First-principles data

We ran an optimally tuned hybrid with spin-orbit coupling on Rb2Te (R-3, no. 148) and found that its computed band gap is 3.06 eV. When Rb2Te (phase not stated) is measured, the band gap is 3.3 eV.

We ran r²SCAN on NaBeP (Pnma, no. 62) and found that its computed band gap is 1.92 eV.

When Ba2ThHfO6 (C2/m, no. 12) is calculated with HSE, the computed band gap is 5.60 eV.

When KSr2ScSe4 (C2/m, no. 12) is calculated with r²SCAN, the computed band gap is 1.64 eV.

When Rb2NaTlF6 (Fm-3m, no. 225) is calculated with PBE0, the computed band gap is 6.48 eV.

We ran HSE on LiTl4Cl5 (P4/m, no. 83) and found that its computed band gap is 3.43 eV.

When CrSbS8 (P1, no. 1) is calculated with GGA-PBE, the computed band gap is 0.56 eV.

We ran HSE on NaBaInSb2 (I-4m2, no. 119) and found that its computed band gap is 0.00 eV.

When CoFe4O8 (R3m) is calculated with r2SCAN+U, the computed band gap is 0.19 eV.

We ran HSE on SbSiI7 (P-3, no. 147) and found that its computed band gap is 2.81 eV.

When LiCuF4 (P2_1/c, no. 14) is calculated with r²SCAN, the computed band gap is 1.08 eV.

We ran r²SCAN on Au2Ga (Cmc2_1, no. 36) and found that its computed band gap is 0.00 eV.

We ran GGA-PBE on Na2Ga2Sb2O7 (P-3, no. 147) and found that its computed band gap is 3.14 eV.

We ran HSE on NaLiAu2S4 (C2/m, no. 12) and found that its computed band gap is 0.96 eV.

We ran HSE on KCuTe (P6_3/mmc, no. 194) and found that its computed band gap is 1.67 eV.

We ran HSE on TlScSe2 (R-3m, no. 166) and found that its computed band gap is 1.02 eV.

We ran r²SCAN on 3R-ZrCl2 (R3m) and found that its computed band gap is 1.05 eV.

When HgCd2F6 (P-3m1, no. 164) is calculated with HSE, the computed band gap is 3.92 eV.

When RaPb4WO8 (P2/c, no. 13) is calculated with r²SCAN, the computed band gap is 2.37 eV.

We ran r2SCAN+U on ZnCoMnO3 (Cc, no. 9) and found that its computed band gap is 1.04 eV.

We ran r²SCAN on EuCdBi2 (I4/mmm, no. 139) and found that its computed band gap is 0.00 eV.

We ran r²SCAN on MgTa2S4 (Pnnm, no. 58) and found that its computed band gap is 0.30 eV.

We ran GGA-PBE on ZrVW8 (R-3m) and found that its computed band gap is 0.00 eV.

When tetradymite-type Bi2TeSe2 is calculated with HSE, the computed band gap is 1.25 eV. In experiments on Bi2TeSe2 (alloy, R-3m), the band gap is 0.25 eV (ARPES at 10-80 K).